crystal, space group, case, method, result, lab value
fcc palladium, -, -, GGA-PBEsol, compression modulus 213 GPa, "bulk modulus = 190 GPa (powder, X-ray diffraction in a diamond anvil cell to 80 GPa)"
inverse trirutile Mn2TeO6, P42/mnm, uniaxially strained by -1% along [110], GGA-PBEsol, total magnetic moment per atom 0.67 μ_B/atom, -